Benchmark for C26H8Br2F14N2O4 (P-1)

Volume: calculated: HSE06+D3 11.64 Å³/atom; r2SCAN+D3(BJ) 11.34 Å³/atom; rVV10 11.26 Å³/atom; HSE06+D3(BJ) 11.83 Å³/atom; r2SCAN+rVV10 10.99 Å³/atom; LDA 10.49 Å³/atom | measured: 11.57 Å³/atom (100 K, diffraction)